First-principles data

## Ba2Ni2Al (space group Fdd2)
GGA-PBE results
unit cell dimension a: 10.54 Å
b: 15.37 Å
c lattice constant: 6.167 Å

## Hf2TeSeS2, freestanding sheet, both in-plane lattice constants changed by +1%
PET-MAD-S 1.6+D3(BJ) (machine-learned potential) results
energy difference ΔE with respect to the unstrained lattice: 1.884 meV atom⁻¹
average in-plane stress σ2D (+ tensile, − compressive): 0.729 N/m

## IrCu2 (space group P-3m1, trigonal)
GGA-PBE results
average DOS within approximately ±0.2 eV of the Fermi level: 0.733 states/eV per atom
average Fermi velocity: 4.063 10⁵ m/s

## GeSi5N8 (space group I-4, tetragonal), +1% biaxial strain parallel to (001)
MACE-MPA-0 (machine-learned potential) results
mean atomic volume: 10.1 A^3/atom

## AuO2 (space group Cmcm, orthorhombic)
PBE+D3(BJ) results
mean atomic volume: 14.1 A^3/atom

## calcite-type CoCO3
SevenNet-l3i5 (machine-learned potential) results
mean atomic volume: 9.7 A^3/atom
experimental value: volume = 9.39 Å³/atom (diffraction)

## HfTa2MoC4 (space group Pmm2)
r²SCAN results
mass density: 12.63 g/cm³
average distance from each atom to its closest neighbor: 2.219 Å
unit cell dimension a: 3.164 Å
b: 4.482 Å
c lattice constant: 6.344 Å
average Mo-site bond length (6 nearest neighbors): 2.255 Å

## TaMo3S5Se3 (space group P3m1), +2% biaxial strain in the (0001) plane
r2SCAN+D3(BJ) results
unit cell dimension a: 3.323 Å
c lattice constant: 24.89 Å
mass density: 6.040 g/cm³
average distance from each atom to its closest neighbor: 2.477 Å
shortest S–X distance (X in the first shell): 2.429 Å
longest S–neighbour distance in the first coordination sphere: 2.472 Å

## YNbO4 (space group Cmmm, orthorhombic)
PET-OMat-S (machine-learned potential) results
mean atomic volume: 13.7 A^3/atom
experimental value: YNbO4 (C2/c): volume = 12.22 Å³/atom (diffraction)

## Cu2ZnSnS3Se (space group P1, triclinic), P1 atomic arrangement with 42% mixed pairs
r²SCAN results
total energy minus that of the P1 configuration in which 50% of pairs are unlike: 0.953 meV atom⁻¹

## Cd2FeClBr5 (space group P3m1), -0.75% biaxial strain in the (0001) plane
rVV10 results
computed band gap Eg: 0.00 eV

## PbGeO3 (space group R3c, rhombohedral)
SevenNet-l3i5 (machine-learned potential) results
K0: 133 GPa
experimental value: PbGeO3 (Pm-3m): bulk modulus = 196 GPa (powder, Birch-Murnaghan fit to diamond-anvil-cell P-V data)